DFT results

formula	space group	case	theory	remark	average volume per atom [Å3/atom]	experiment
chalcopyrite ZnSnAs$_{2}$	-	biaxial ε$_{∥}$ = -1%, (001) plane	HSE12s	-	25.1	unstrained ZnSnAs2 (I-42d): volume 25.04 Å³/atom (diffraction)
Ti-Ru-Rh-Al compound TiRu$_{2}$RhAl$_{2}$	No. 10	-	rev-vdW-DF2	-	13.8	-
W-Mo-Ir-Co compound WMoIrCo	No. 47	biaxial ε$_{∥}$ = +1.2%, (001) plane	r²SCAN+SOC	-	14.1	-
magnesium zinc sulfide MgZn$_{2}$S$_{3}$	No. 31	-	PET-MAD-S 1.6 (machine-learned potential)	-	20.6	-
barium oxide BaO$_{4}$	No. 10	-	SCAN+rVV10	-	15.0	-
vanadium iron antimonide VFeSb	No. 194	-	DFT-LDA	doubtful	13.8	-
calcium palladium arsenide CaPdAs	No. 187	-	rMS-RPBEl	-	22.0	-
OsSi$_{4}$As$_{4}$	No. 1	-	GGA-PBEsol	-	18.7	-
gold gallium oxide AuGaO$_{2}$	No. 166	-	GGA-PBEsol	-	12.0	-
Sc-Cu-In compound ScCuIn	No. 194	-	SCAN+rVV10	-	18.3	-
Mn-Ga compound Mn$_{5}$Ga	No. 65	-	PET-OMat-S (machine-learned potential)	-	11.8	-
Al2PAs	P-4m2	at 2 GPa	DFT-LDA	-	20.9	-
titanium vanadium cobalt antimonide TiVCo$_{2}$Sb$_{2}$	No. 115	-	GGA-PBEsol	-	16.1	-
InAl$_{2}$BAs$_{4}$	No. 156	-	GGA-PBEsol	-	21.8	-
Zn$_{2}$GeSiN$_{4}$	No. 121	-2% uniaxial deformation along [001]	GGA-PBEsol	-	10.6	-
RaAl2Br6	R3	-	r²SCAN+D3(BJ)-ATM+SOC	-	37.2	-
Al5PAs4	I-4	-	GFN1-xTB (tight binding)	-	21.6	-
ZB InP	-	biaxial ε$_{∥}$ = -1%, (110) plane	HSE	-	25.4	unstrained InP (F-43m): volume 25.27 Å³/atom (diffraction)
hafnium telluride HfTe	No. 109	-	MACE-MPA-0 (machine-learned potential)	-	23.2	-
tungsten vanadium carbide WVC$_{2}$	No. 38	-	PET-OMat-S (machine-learned potential)	-	9.9	-
KHTe	No. 11	-	GGA-PBEsol	-	29.4	-
NaLiCdO2	P3m1	+3% biaxial strain in the (11-20) plane	r²SCAN	-	12.8	-
Pb$_{5}$SnS$_{5}$Se	No. 156	biaxial ε$_{∥}$ = +3.6%, (0001) plane	PET-MAD-S 1.6 (machine-learned potential)	-	27.7	-
Ti-Re-Ni compound Ti$_{3}$ReNi$_{2}$	No. 123	-	GGA-PBEsol	-	13.7	-
cadmium vanadium gallium carbide CdV$_{4}$GaC$_{2}$	No. 187	-	N12	-	12.2	-
Cs$_{2}$PbClBr$_{5}$	No. 107	-	AM05	-	35.4	-
yttrium palladium mercury germanide YPdHgGe$_{2}$	No. 119	-	HSE	-	19.7	-
Cd$_{4}$ZnSeTe$_{4}$	No. 119	biaxial ε$_{∥}$ = -0.75%, (001) plane	HSE	-	32.5	-
Al$_{5}$N$_{2}$P$_{3}$	No. 160	-1.6% uniaxial deformation along [11-20]	GGA-PBEsol	-	16.0	-
AlGe3C3N	Pm	-	r²SCAN	-	11.6	-
Nb-Cu-Al compound NbCuAl	No. 194	-	r²SCAN	-	15.0	-
BaSrTa4O12	P2/m	-	HSE	-	13.6	-